At the DFT-HSE06 level, tetragonal CdPtW (P4/nmm) (-1.5% (001) biaxial strain) shows a lowest optical-branch frequency at the BZ center (negative for an imaginary mode) of 33.10 cm-1. At the DFT-PBEsol level, orthorhombic ZnPtSr2 (Amm2) shows a formation energy from the elements of -0.54 eV atom⁻¹. According to PET-OMAD-S (machine-learned potential), cubic V4NbZr (F-43m) (uniaxial strain ∥ [111]: +0.5%) has a strain energy per atom of 0.015 meV/atom and a uniaxial normal stress (compression negative) of 0.114 GPa. According to MACE-MPA-0 (machine-learned potential), rhombohedral CaBa4Se5 (R-3m) has a C44 of 28.51 GPa, a ν_H of 0.258, a longitudinal sound speed in the polycrystalline material of 3.921 km/s, a S-wave velocity of the polycrystalline material of 2.241 km/s and a θ_D from the mean sound velocity of 226.7 K. At the DFT-r2SCAN level, wurtzite ZnS (P63mc) (uniaxial strain ∥ [11-20]: -1.6%) shows a volume per atom of 19.4 Å³ per atom. Measurements on unstrained ZnS (P63mc) find a volume of 19.81 Å³/atom (diffraction). At the WC level, orthorhombic TiPS (Immm) shows a DOS within ~0.2 eV of E_F of 0.176 states/eV per atom. At the DFT-r2SCAN level, hexagonal Ni2HfGe (P63/mmc) shows an electrical resistivity at 300 K of 28.7 μΩ·cm. At the DFT-r2SCAN level, IrCo7 (Fm-3m) (on the lattice of IrRh7) shows a lowest optical-branch frequency at the BZ center (negative for an imaginary mode) of 88.14 cm-1. According to r2SCAN+rVV10, SnGe2SeTe2 (P3m1) has a lowest optical-branch frequency at the BZ center (negative for an imaginary mode) of 51.62 cm-1. At the r2SCAN+D3(BJ) level, monoclinic SiGe3S4 (Cm) shows a Voigt–Reuss–Hill shear modulus of 20.51 GPa, an E_VRH of 49.65 GPa, a Γ-point frequency of the computational cell's topmost phonon branch of 531.3 cm-1, an excess enthalpy over a mechanical mixture of Cmc21 SiS and Cmc21 GeS of -0.162 meV/atom and a ν_H of 0.210. According to DFT-r2SCAN, orthorhombic PdRbCsCl4 (Pmmm) has a volume per atom of 35.2 Å³ per atom. According to DFT-r2SCAN, tetragonal AuPtY2 (P4/mmm) (lattice parameters set to Ca2PtAu values) has a mean NN distance of 3.045 Å and a mean distance between the yttrium site and the 14 closest atoms of 3.271 Å.